In the lab, La (Fm-3m) shows a volume of 37.03 Å³/atom (diffraction). PBE gives fcc La [Fm-3m] a volume of 36.8 Å³ per atom. Experiment gives ZnS (phase not stated) a hole mass of 0.57 m_e (average weighted mass). PBEsol gives 4H-zinc sulphide a hole effective mass (harmonic mean over directions) of 0.391 m_e. In experiments on RuSe2 (Pa-3) at ambient pressure, the band gap is 0.76 eV (single crystal, optical absorption). HSE06@PBE gives RuSe2 [Pa-3] (at 1.5 GPa) a theoretical energy band gap of 0.96 eV. PBEsol gives Na₇LiS₄ [P4̄3m, no. 215] a ΔEf of -1.08 eV/atom. LDA gives AgHgS [Cmcm] a theoretical energy band gap of 0.00 eV. r²SCAN gives Ti₂RuMo [P4/mmm, no. 123] an elastic stiffness c13 of 129.4 GPa, an elastic stiffness c33 of 334.5 GPa, an elastic stiffness c44 of 72.06 GPa, a Poisson's ratio νH in the Hill approximation of 0.327, a polycrystalline longitudinal elastic wave velocity vl of 6.188 km/s and a transverse elastic wave velocity in the polycrystal of 3.135 km/s. GW (G0W0 from PBE) predicts that half-Heusler TiPdGe (at p = 10 GPa) has a theoretical minimum direct band gap of 2.032 eV. In experiments on TaAl3 (I4/mmm), the volume is 15.75 Å³/atom (293 K, diffraction). r²SCAN predicts that D022 tantalum trialuminide [I4/mmm, no. 139] has a volume of 15.6 Å³ per atom. GW (G0W0 from PBE) gives Al₂AsSb [P4̄m2, no. 115] (+1.5% (001) biaxial strain) a theoretical energy band gap of 1.21 eV. PBEsol predicts that Nb₃MoN₄ [P6̄m2, no. 187] has an elastic stiffness c33 of 639.1 GPa, an elastic stiffness c44 of 157.8 GPa, a Poisson's ratio νH in the Hill approximation of 0.277, a polycrystalline longitudinal elastic wave velocity vl of 8.249 km/s, a transverse elastic wave velocity in the polycrystal of 4.579 km/s and a ΘD (elastic) of 698.3 K. MACE-MPA-0 (machine-learned potential) predicts that SnHfO₄ [Cmmm, no. 65] has a ΔEf of -2.75 eV/atom. When SiS2 (I-42d) is measured, the volume is 21.34 Å³/atom (diffraction). PBE gives tetragonal SiS2 [I-42d] a volume of 23.2 Å³ per atom. r²SCAN predicts that RhPtNiAl₃ [P4mm, no. 99] has a ΔEf of -0.93 eV/atom. LDA gives hcp Mg [P63/mmc] a D(E) averaged from about 0.2 eV below to about 0.2 eV above EF of 0.409 states/eV per atom and a mean Fermi velocity ⟨vF⟩ of 9.655 10⁵ m/s. When ZrAs (P63/mmc) at ambient pressure is measured, the volume is 20.16 Å³/atom (diffraction). PBEsol predicts that TiP-type zirconium monoarsenide (at p = 16 GPa) has a volume of 18.0 Å³ per atom. PBEsol predicts that aluminum (-0.75% (001) biaxial strain) (remark: doubtful: the k-mesh, or the interpolation on it, may be too coarse) has an E_strained − E_unstrained of 1.384 meV/atom and a mean in-plane stress (negative in compression) of -1.640 GPa.